| compound | symmetry | system | expt. | method | remark | result |
|---|---|---|---|---|---|---|
| 2H-AlN | - | (0001)-plane biaxial strain: +2% | unstrained AlN (wurtzite, P63mc): band gap = 6.2 eV (300 K, direct) | GW (G₀W₀@LDA) | - | theoretical band gap E<sub>g</sub> 5.2 eV |
| monoclinic MnSbSe<sub>2</sub>I | C2/m | ferromagnetic (001) sheets with alternating magnetization | MnSbSe2I (C2/m): volume = 27.15 Å³/atom (153 K, diffraction) | DFT (PBE) | - | cell volume per atom 28 Å³/atom |
| tetragonal Sr<sub>2</sub>RuO<sub>2</sub>S<sub>2</sub> | I4/mmm | - | - | CHGNet 0.3.0 (machine-learned potential) | - | cell volume per atom 18 Å³/atom |
| trigonal GaAlNP | P3m1 | sheared by +4.5% between the [11-20] and [1-100] axes | - | DFT (PBE) | - | ⟨d<sub>NN</sub>⟩ 2.070 Å; minimum first-shell distance around Al 2.028 Å; maximum first-shell bond length around aluminum 2.108 Å |
| tetragonal HfZrB<sub>2</sub> | P4/mmm | - | - | SevenNet-0 (machine-learned potential) | - | G<sub>VRH</sub> 79.37 GPa; Young's modulus E in the Hill approximation 203.8 GPa; C<sub>11</sub> 258.1 GPa; C<sub>12</sub> 161.8 GPa; C<sub>13</sub> 54.36 GPa; C<sub>33</sub> 359.3 GPa |
| orthorhombic Cu<sub>2</sub>CoSnSe<sub>4</sub> | Fmm2 | - | - | DFT-LDA | - | density of states N(E) averaged over approximately E<sub>F</sub> ± 0.4 eV 0.548 states/eV per atom; maximum spin magnetic moment on a single atom 1.721 μB |
| tetragonal PbTi<sub>2</sub>SnO<sub>6</sub> | P4/mmm | at 3 gigapascals | - | SevenNet-0 (machine-learned potential) | - | cell volume per atom 12 Å³/atom |
| rhombohedral ScIn<sub>2</sub>GaO<sub>6</sub> | R3 | - | - | DFT (PBE) | - | enthalpy of formation -2.0 eV atom⁻¹ |
| cubic TiSiO<sub>4</sub> | F-43m | sheared by +3.6% between the [110] and [001] axes | - | rigid-ion Morse (force field) | without LO-TO splitting | ω<sub>max</sub>(Γ) 1060 cm^-1 |
| tetragonal MnNb<sub>2</sub>O<sub>6</sub> | P4<sub>2</sub>/mnm | - | - | DFT (PBE) | - | magnetization M 0.6 μB/atom |
| rhombohedral LiAgTa<sub>2</sub>O<sub>6</sub> | R3 | - | - | DFT (PBE) | doubtful | direction-averaged hole mass m<sub>h</sub> (harmonic mean) 1.852 mₑ |
| rhombohedral InAlO<sub>3</sub> | R3 | - | - | MACE-MPA-0 (machine-learned potential) | - | enthalpy of formation -2.3 eV atom⁻¹ |
| KGaF4 | I-4m2 | - | KGaF4 (Pnma): volume = 14.56 Å³/atom (diffraction) | PET-MAD-S 1.6+D3(BJ) (machine-learned potential) | - | cell volume per atom 15 Å³/atom |
| B2 TiRu | Pm-3m | - | volume = 14.47 Å³/atom (diffraction) | optB86b-vdW | - | cell volume per atom 14 Å³/atom |
| FeCoNi | I4mm | - | Fe0.333Co0.333Ni0.333 (alloy, Fm-3m): saturation moment per atom = 1.702 μB (5 K, SQUID magnetometry) | DFT-LDA | - | magnetization M 1.6 μB/atom |
| tetragonal Y<sub>2</sub>ScGaN<sub>4</sub> | P4mm | same cell size and shape as Y<sub>2</sub>ScInN<sub>4</sub> | - | DFT-LDA | - | direction-averaged hole mass m<sub>h</sub> (harmonic mean) 0.349 mₑ |